the Ti-Mo-Ru compound TiMoRu₆ (P6̄m2, hexagonal) was studied in MACE-MPA-0 (machine-learned potential), where its G_Hill equals 110.5 GPa, its Hill-averaged Young's modulus equals 291.4 GPa, its elastic tensor component C11 equals 416.2 GPa, its elastic tensor component C12 equals 185.7 GPa, its elastic tensor component C13 equals 184.9 GPa and its elastic tensor component C33 equals 462.7 GPa.
orthorhombic Cu₃Ba₂YO₇ was studied in GGA-PBEsol, where its unit-cell parameter a equals 3.786 Å, its unit-cell edge length b equals 3.860 Å, its c equals 11.50 Å, its density equals 6.580 g/cc and its average nearest-neighbor distance ⟨d_NN⟩ equals 2.066 Å. In experiments on it, a = 3.816, b = 3.882, c = 11.655 Å (diffraction, on the paper's own axes) and the density is 6.38 g/cm³ (300 K, oxygen content 7-y, X-ray density).
Within HSE06@PBE, corundum-type Ta₂Mg₄O₉ is found to have a calculated bandgap energy of 6.17 eV.
ScAlO₃ (scandium aluminum oxide) (R3c, rhombohedral) was studied in LDA, where its Debye temperature Θ_D from the average sound velocity equals 797.5 K.
the Mn-Fe-Co compound MnFe₄Co₃ (Cmm2, orthorhombic) (+1.5% biaxial strain in the (001) plane, other dimensions held) was studied in GGA-PBE, where its magnetic moment equals 2.15 μ_B/atom.
A free-standing 2D crystal of Sc₂Se₂Te was studied in r²SCAN, where its valence band maximum below the vacuum level equals 6.02 eV.
LiNbO2 (P63/mmc) (at 4.5 GPa) was studied in HSE06@PBE, where its calculated minimum direct energy gap equals 2.443 eV.
Within r²SCAN, the Ca-Zr-Mn-Co compound CaZrMn₂Co₂ (Imm2, orthorhombic) (remark: doubtful: it relaxed to a cell whose proportions differ from the given one's by over 8%) is found to have an electronic density of states near the Fermi level (within about 0.2 eV) of 0.545 states/eV per atom, a spin polarization near the Fermi level of -48.04 % and a maximum spin magnetic moment on a single atom of 3.433 Bohr magnetons.
Within GGA-PBE, ordered Sc₀.₅In₀.₅N (P4/mmm, tetragonal) is found to have a G_Hill of 111.7 GPa, a Hill-averaged Young's modulus of 276.9 GPa, an elastic tensor component C11 of 355.5 GPa, an elastic tensor component C12 of 66.99 GPa and an elastic tensor component C13 of 120.0 GPa.
Within LDA, A15 PbV₃ is found to have an electronic density of states near the Fermi level (within about 0.2 eV) of 1.474 states/eV per atom.
Within LDA, Ga₅P₂Bi₃ (Imm2, orthorhombic) (-4.5% biaxial strain in the (100) plane) (remark: doubtful) is found to have an electronic density of states near the Fermi level (within about 0.2 eV) of 0.098 states/eV per atom.
RuCoPtSi₆ (ruthenium cobalt platinum silicide) (Cmcm, orthorhombic) was studied in MACE-MPA-0 (machine-learned potential), where its volume per atom equals 14.8 Å³/atom.
CaCd2ZnO4 (Pm) (Pm order with 62% unlike pairs) was studied in GGA-PBE, where its total energy minus that of the Pm configuration in which 46% of pairs are unlike equals 2.288 meV per atom.
Within PET-OMat-S (machine-learned potential), Ti₂Nb₃CrN₆ (titanium niobium chromium nitride) (Cm, monoclinic) is found to have a volume per atom of 10.2 Å³/atom.
RbSrLaTeO6 (F-43m) was studied in GGA-PBE, where its density equals 5.517 g/cc and its unit-cell parameter a equals 8.639 Å.
ordered Hf₀.₂₅Zr₀.₇₅Se₂ (Amm2, orthorhombic) was studied in r²SCAN, where its density equals 6.245 g/cc, its average nearest-neighbor distance ⟨d_NN⟩ equals 2.668 Å, its unit-cell parameter a equals 4.637 Å, its unit-cell edge length b equals 9.219 Å, its c equals 13.48 Å and its mean distance between the selenium site and the 2 closest atoms equals 2.671 Å.
ordered Mg₀.₅Zn₀.₅O (R3̄m, rhombohedral) (-4.5% biaxial strain in the (0001) plane) was studied in PBEsol+U, where its lowest ω_opt(Γ) (< 0 if imaginary) equals 182.2 1/cm and its one-third of the trace of the high-frequency dielectric tensor equals 3.938.
Within GGA-PBEsol, NiAlF₅ (nickel aluminum fluoride) (C2/m, monoclinic) (+1.6% biaxial strain in the (001) plane, other dimensions held) is found to have a maximum spin magnetic moment on a single atom of 1.705 Bohr magnetons and a mean biaxial stress (tension positive) of 4.266 GPa.
WMoRuO₉ (tungsten molybdenum ruthenium oxide) (P4mm, tetragonal) (+1% biaxial strain in the (110) plane) was studied in GGA-PBE (remark: doubtful), where its electronic density of states near the Fermi level (within about 0.4 eV) equals 0.311 states/eV per atom.
TlGa2AlP4 (Pm) was studied in GGA-PBE, where its calculated minimum direct energy gap equals 0.699 eV.
Within r²SCAN0, schiavinatoite (BNbO₄) (+4.5% shear strain between [110] and [001]) is found to have a calculated bandgap energy of 5.14 eV.
Within PBE+D3, Al₃PAs₂ (Imm2, orthorhombic) (-1.5% uniaxial strain along [010], other dimensions held) (remark: doubtful) is found to have an average electron effective mass of 0.32 mₑ.
A free-standing 2D crystal of ZrTe₂O₈ was studied in RPBE, where its calculated bandgap energy equals 2.76 eV.
Within HSE06, Sn₂TiSiO₈ (P1̄, triclinic) is found to have a calculated bandgap energy of 3.61 eV.